MgAl₂SnAs₄ in #121
functional: Boltzmann equation in r2SCAN+rVV10
wave-like tunneling fraction of the lattice thermal conductivity at 300 K from the Boltzmann transport equation with r2SCAN: 0.36 %
highest-to-lowest directional ratio of lattice thermal conductivity κl at 300 K obtained by solving the BTE with r2SCAN force constants: 1.13
300 K lattice thermal conductivity (LTC) in the lowest-κ direction from r2SCAN Boltzmann transport calculations: 18.60 W/mK
average frequency-normalised phonon linewidth at 300 K (Boltzmann transport, r2SCAN): 0.49 %
direction-averaged lattice thermal conductivity κL at 300 K from dispersion-corrected r2SCAN: 20.3 W/mK

YCo₂B₂ in #139
functional: r2SCAN
modulus of rigidity (G): 114 GPa
E: 275 GPa

(210)-oriented AgSnTe₂ surface in #123
functional: r2SCAN+rVV10
remark: perhaps lowered by a distortion
surface energy: 0.43 J/m^2

La2Sn2O7 in P21/c
functional: r2SCAN
formation energy: -2.62 eV atom⁻¹
measured: La2Sn2O7 (Fd-3m): formation enthalpy = -3091 kJ/mol (drop solution calorimetry with the oxides' enthalpies)

La4GeAsTe2 in P2/m
functional: r2SCAN
B0: 60 GPa

Y4CBi2 in I4/mmm, (001) surface
functional: r2SCAN+rVV10
surface energy: 0.61 J/m^2

(101̄)-oriented HgIn₄Te₃ surface in #13
functional: r2SCAN
surface energy: 0.23 J/m^2

Ca(N₃)₂ in #70
functional: r2SCAN+rVV10
largest longitudinal-mode acousto-optic figure of merit: 9.32 10⁻¹⁵ s³/kg
max. Brillouin FOM (n⁷p²/ρv): 732 10⁻⁹ m² s/kg
mean refractive index change per unit pressure: 10.57 10⁻³ per GPa
stress-optical constant C_max: 18.04 per TPa